Simulation summary

Calculations on ZnBa₂Se₃ in Pnma with DFT (r2SCAN) yield an atomic volume of 30 Å³ per atom. With DFT (r2SCAN), we obtain for GaMnGe in P4/nmm an atomic volume of 16 Å³ per atom. Calculations on Sc₆As₅Te in C2/m with DFT (PBEsol) yield an atomic volume of 21 Å³ per atom. Calculations on Bi₂SeS₂ in R3m with r2SCAN+rVV10 yield an atomic volume of 27 Å³ per atom. With DFT (r2SCAN), we obtain for CuYAs₂ in P4/nmm an atomic volume of 19 Å³ per atom. Experimentally, it has a volume of 18.67 Å³/atom (293 K, diffraction). Calculations on Ga2Te5 in C2/m with HSE06+D3 yield an atomic volume of 30 Å³ per atom. With r2SCAN+U, we obtain for γ-Ca2SiO4 in Pnma an atomic volume of 14 Å³ per atom. Measurements on it find a volume of 14.02 Å³/atom (diffraction). With DFT (r2SCAN), we obtain for ordered In₀.₇₅Ga₁.₂₅O₃ in Ia3̄d an atomic volume of 11 Å³ per atom. Calculations on RhNiLa₂O₆ in P2₁/c with DFT (r2SCAN) yield an atomic volume of 12 Å³ per atom. With DFT (r2SCAN), we obtain for SnCoZr in P6̄2m an atomic volume of 18 Å³ per atom. When it is measured, the volume is 17.48 Å³/atom (diffraction). With hybrid DFT (HSE06), we obtain for GaCuGeS₄ in I4̄ an atomic volume of 20 Å³ per atom. With r2SCANh, we obtain for W₃RaO₁₀ in P2₁/c an atomic volume of 14 Å³ per atom. With DFT (r2SCAN), we obtain for SnZr₃O in Cmcm an atomic volume of 18 Å³ per atom. Calculations on Sr3GeO in Pnma with PBE0 yield an atomic volume of 26 Å³ per atom. Experiment gives it a volume of 25.73 Å³/atom (diffraction). With DFT (r2SCAN), we obtain for PbPr2O2 in I4/mmm an atomic volume of 24 Å³ per atom. With DFT (r2SCAN), we obtain for Ti3Ni4Zn in R-3m an atomic volume of 13 Å³ per atom. Calculations on Ca2Cu2Ga in Immm with DFT (r2SCAN) yield an atomic volume of 20 Å³ per atom. Calculations on SrIn2Sn2 in P-3m1 with r2SCAN+rVV10 yield an atomic volume of 31 Å³ per atom. With r2SCAN+U, we obtain for BaMo2O3(PO4)(P2O7) in Cc an atomic volume of 14 Å³ per atom. With DFT (r2SCAN), we obtain for Ba3Pd4As4 in C2/m an atomic volume of 24 Å³ per atom. Calculations on Al4V2O9 in P-3c1 with r2SCAN+rVV10 yield an atomic volume of 9 Å³ per atom. With DFT (r2SCAN), we obtain for ilmenite-type MgGeO₃ (non-spin-polarized) an atomic volume of 10 Å³ per atom. Measurements on MgGeO3 (R-3) find a volume of 9.67 Å³/atom (diffraction). Calculations on HoTi6Sn4 in R-3m with r2SCAN+rVV10 yield an atomic volume of 20 Å³ per atom. With DFT (r2SCAN), we obtain for Mo₃ThK₂O₁₂ in C2/c an atomic volume of 15 Å³ per atom. In experiments on Mo3ThK2O12 (C2/c), the volume is 15.38 Å³/atom (293 K, diffraction). Calculations on CdCu₂GeTe₃Se in Cm with DFT (r2SCAN) yield an atomic volume of 27 Å³ per atom. With DFT (r2SCAN), we obtain for W₂AgTmO₈ in C2/m an atomic volume of 12 Å³ per atom. Calculations on AlCa₃N₃ in P6₃/m with DFT (r2SCAN) yield an atomic volume of 16 Å³ per atom. Calculations on Ga₂Sc₇Te₂ in C2/m with DFT (PBEsol) yield an atomic volume of 22 Å³ per atom. With DFT (r2SCAN), we obtain for CuPd₂Cr in P4/mmm an atomic volume of 14 Å³ per atom. With DFT (r2SCAN), we obtain for Rh₃Sr₂Sb in R3̄m an atomic volume of 20 Å³ per atom. With DFT (r2SCAN), we obtain for LaTe₃ in Cmcm an atomic volume of 33 Å³ per atom. With hybrid DFT (HSE06), we obtain for niningerite (MgS) an atomic volume of 18 Å³ per atom. Measurements on it find a volume of 17.61 Å³/atom (diffraction).